DFT results

[SevenNet-0 (machine-learned potential)] Hf2TiCN2 in Imm2, +2.25% biaxial strain in the (001) plane: volume per atom = 12 Å³ per atom
[DFT (PBEsol)] Ba2ZrTiO6 in Fm-3m: volume per atom = 14 Å³ per atom
[DFT (PBE)] Mn6Ni16P7 in Fm-3m: volume per atom = 11 Å³ per atom [measured: volume 11.57 Å³/atom (diffraction)]
[MACE-MPA-0 (machine-learned potential)] cubic FeO6Pb2Ta in No. 225: volume per atom = 13 Å³ per atom
[DFT (r2SCAN)] trigonal CHfN5Nb5 in No. 156: volume per atom = 11 Å³ per atom
[MACE-MPA-0 (machine-learned potential)] rhombohedral PbSSnTe in No. 160, -1.5% biaxial strain in the (0001) plane: volume per atom = 30 Å³ per atom
[PBE+D3(BJ)] Zr2WMoS8 in P3m1: volume per atom = 19 Å³ per atom
[MACE-MPA-0 (machine-learned potential)] tetragonal Ba2O6RuTa in No. 123: volume per atom = 14 Å³ per atom
[PET-MAD-S 1.6 (machine-learned potential)] Mg3SnSe2Te2 in Pmmm: volume per atom = 25 Å³ per atom
[PET-MAD-S 1.6 (machine-learned potential)] NaCuHgTe2 in P-4m2: volume per atom = 28 Å³ per atom
[DFT (PBEsol)] Ti3AlN in Pm-3m, +1% uniaxial strain along [110]: volume per atom = 14 Å³ per atom
[PET-OMAD-S (machine-learned potential)] Ta2N in I41/amd: volume per atom = 13 Å³ per atom